| compound | space group | case | experiment | functional | remark | result |
|---|---|---|---|---|---|---|
| tetragonal MgCdGe₂As₄ | I-4, #82 | neutral missing Cd atom, 32-atom cell, from the pure elements | - | TPSS | doubtful: it includes the strain energy of another functional's geometry | formation enthalpy 2.18 eV |
| orthorhombic Nb₃Ti₅Si₈ | Cmmm, #65 | neutral missing Nb atom (next to 2 Nb, 8 Si and 2 Ti), 32-atom cell | - | DFT-r2SCAN | - | average outward relaxation of the first-neighbor shell around the defect -0.117 angstrom; maximum displacement of a host atom from its unrelaxed position 0.317 angstrom |
| monoclinic TiGeSi (001) surface | C2/c, #15 | 6.5 Å film | - | DFT-PBE | - | electronic DOS in a window of about ±0.2 eV centered on the Fermi energy 0.970 states/eV per atom |
| rhombohedral TiIn₃O₆ | R3, #146 | - | - | DFT (LDA) | doubtful: it includes the strain energy of another functional's geometry | formation energy per atom -2.23 eV per atom |
| orthorhombic PbI₂ | Cmce, #64 | free-standing 2D crystal, 3 layers | PbI2 (R-3m): band gap = 2.8 eV (film, 2 layers, scanning tunnelling spectroscopy) | HSE06@PBE | - | theoretical direct band gap 3.038 eV |
| epsilon-Cu₃Sn | Pmmn, #59 | - | - | DFT-PBE | - | electronic DOS in a window of about ±0.2 eV centered on the Fermi energy 0.268 states/eV per atom |
| hexagonal Ba₃SrH₆N₂Se₁₂ | P-6, #174 | - | - | DFT-PBE | - | formation energy per atom -0.48 eV per atom |
| trigonal SnGe₂SeTe₂ (010) surface | P3m1, #156 | 6.3 Å film | - | DFT-PBE | - | average nearest-neighbor distance 2.681 angstrom; extent of the slab's atomic coordinates along the surface normal 4.276 angstrom; separation of the closest pair of atoms 2.357 angstrom |